First-principles data

| formula | symmetry | system | method | remark | result | experiment |
|---|---|---|---|---|---|---|
| Ti2VFe | P4/mmm | substitutional Mn impurity at the vanadium site, 1 in 8 | r2SCAN | - | lattice parameter a 2.956 Å; c-axis lattice parameter 6.303 Å; average distance from the dopant site to its 14 nearest neighbors 2.829 Å; relative change in volume per atom -0.956 % | - |
| D019 Fe3Ga | - | substitutional Sc impurity at the Ga site, 1 in 6 | r2SCAN | - | lattice parameter a 5.227 Å; c-axis lattice parameter 4.255 Å; average distance from the dopant site to its 12 nearest neighbors 2.692 Å; relative change in volume per atom 3.261 % | - |
| Ba2TiNbO6 | P4/mmm | - | r2SCAN | - | lattice parameter a 4.054 Å; c-axis lattice parameter 8.097 Å | - |
| MoIrRh3Ni3 | P-4m2 | - | r2SCAN | doubtful: the result may have an error that comes from the set-up or the analysis | lattice parameter a 3.694 Å | - |
| K2TeBr6 | P21/c | - | HSE06 | - | lattice parameter a 7.599 Å; lattice parameter b 8.135 Å; c-axis lattice parameter 13.02 Å | a = 7.52, b = 7.57, c = 13.04 Å (powder X-ray diffraction, on the paper's own axes) |
| Hf2NbTe6 | C2/m | - | r2SCAN+D3(BJ) | - | lattice parameter a 17.84 Å; lattice parameter b 3.853 Å; c-axis lattice parameter 8.297 Å; density ρ 7.480 g cm⁻³; mean nearest-neighbor separation 2.841 Å; β angle of the conventional unit cell 108.9 degrees | - |
| TiTaW | P3m1 | - | r2SCAN | - | lattice parameter a 4.531 Å; c-axis lattice parameter 2.832 Å; density ρ 13.61 g cm⁻³; mean nearest-neighbor separation 2.751 Å; shortest interatomic distance 2.745 Å | - |
| Pd3Au2Al | Cmmm | - | r2SCAN | - | lattice parameter a 4.170 Å; lattice parameter b 12.48 Å; c-axis lattice parameter 7.173 Å; density ρ 13.17 g cm⁻³; mean nearest-neighbor separation 2.669 Å; average distance d_avg from Al to the 12 nearest atoms 2.743 Å | - |
| Ta4Ir5 | I4/mmm | substitutional Pd impurity at the Ir site (next to 6 Ir and 6 Ta), 1 in 15 | r2SCAN | - | lattice parameter a 8.499 Å; c-axis lattice parameter 3.935 Å; average distance from the dopant site to its 12 nearest neighbors 2.798 Å; relative change in volume per atom 0.135 % | - |
| stannite Cu2ZnSiTe4 | I-42m | Ir substituting for Zn, 1 in 4 | r2SCAN | - | lattice parameter a 6.006 Å; c-axis lattice parameter 11.72 Å; average distance from the dopant site to its 4 nearest neighbors 2.554 Å; relative change in volume per atom -0.595 % | - |
| MgCuP | P63mc | - | r2SCAN | - | lattice parameter a 3.955 Å; c-axis lattice parameter 6.578 Å; density ρ 4.429 g cm⁻³; mean nearest-neighbor separation 2.461 Å; shortest interatomic distance 2.374 Å | - |
| HfZrTiTe6 | Cm | - | r2SCAN+D3(BJ) | - | lattice parameter a 15.02 Å; lattice parameter b 3.907 Å; c-axis lattice parameter 9.516 Å; density ρ 6.765 g cm⁻³; mean nearest-neighbor separation 2.827 Å; β angle of the conventional unit cell 107.8 degrees | - |
| γ-Nb5Si3 | - | substitutional Hf impurity at the Nb site (8-fold site), 5% Hf | r2SCAN | - | lattice parameter a 7.566 Å; c-axis lattice parameter 5.271 Å; average distance from the dopant site to its 8 nearest neighbors 2.691 Å; relative change in volume per atom 0.615 % | - |
| V3O7 | Pmmn | substitutional N impurity at the O site (site 1 of 3), 1 in 28 | r2SCAN+D3(BJ) | - | lattice parameter a 5.379 Å; lattice parameter b 10.55 Å; c-axis lattice parameter 4.270 Å; mean distance between the dopant and the closest atom 1.559 Å; relative change in volume per atom -0.097 % | - |
| Ga3AlB11P15 | P1 | - | HSE06 | - | lattice parameter a 5.827 Å; lattice parameter b 8.235 Å; c-axis lattice parameter 8.990 Å | - |
| Ti3Nb2Ru5 | P4/mmm | - | r2SCAN | - | lattice parameter a 3.086 Å; c-axis lattice parameter 15.67 Å; density ρ 9.290 g cm⁻³; mean nearest-neighbor separation 2.667 Å; shortest interatomic distance 2.647 Å | - |
| Au3Bi5Sb | P31m | - | PBEsol | - | lattice parameter a 6.773 Å; c-axis lattice parameter 5.902 Å | - |
| InSb | P3m1 | - | r2SCAN | - | lattice parameter a 4.623 Å; c-axis lattice parameter 7.608 Å | - |
| MgSc2Hf | R-3m | - | r2SCAN | - | lattice parameter a 3.230 Å; c-axis lattice parameter 31.48 Å | - |
| MgZrTiO5 | Cmc21 | substitutional Nb impurity at the Ti site, 1 in 6 | r2SCAN | - | lattice parameter a 3.831 Å; lattice parameter b 10.08 Å; c-axis lattice parameter 10.36 Å; average distance from the dopant site to its 6 nearest neighbors 2.009 Å; relative change in volume per atom 1.076 % | - |
| Cs2Tl3I5 | C2/m | - | HSE06 | - | lattice parameter a 18.62 Å; lattice parameter b 5.150 Å; c-axis lattice parameter 13.30 Å; density ρ 4.875 g cm⁻³; mean nearest-neighbor separation 3.561 Å; β angle of the conventional unit cell 126.0 degrees | - |
| Sc2S3 | Fddd | substitutional Ti impurity at the Sc site (site 1 of 2), 1 in 16 | r2SCAN | - | lattice parameter a 7.409 Å; lattice parameter b 10.40 Å; c-axis lattice parameter 22.00 Å; average distance from the dopant site to its 6 nearest neighbors 2.511 Å; relative change in volume per atom -0.782 % | - |
| PbNbO3 | Pm-3m | substitutional In impurity at the Pb site, 25% In | r2SCAN | - | lattice parameter a 4.053 Å; average distance from the dopant site to its 12 nearest neighbors 2.912 Å; relative change in volume per atom -0.401 % | - |
| stannite-type Cu2HgGeS4 | - | substitutional Ta impurity at the Ge site, 1 in 4 | r2SCAN | - | lattice parameter a 5.561 Å; c-axis lattice parameter 10.44 Å; average distance from the dopant site to its 4 nearest neighbors 2.306 Å; relative change in volume per atom 1.362 % | - |